DFT results

formula & symmetry & observed & method & result \\
\hline
ZrSiC2 & R3m & - & PBEsol & volume per atom 13.1 Å³ per atom \\
TiHfCN & #123 & TiHfCN (alloy, Fm-3m): Poisson's ratio = 0.21 (sound velocity) & SevenNet-0 (machine-learned potential) & elastic stiffness coefficient c44 107.3 GPa; Poisson's ratio (Hill) 0.273; polycrystalline longitudinal elastic wave velocity v_l 7.009 km/s; shear sound speed (polycrystalline) 3.917 km/s; Debye temperature from elastic constants 582.1 K \\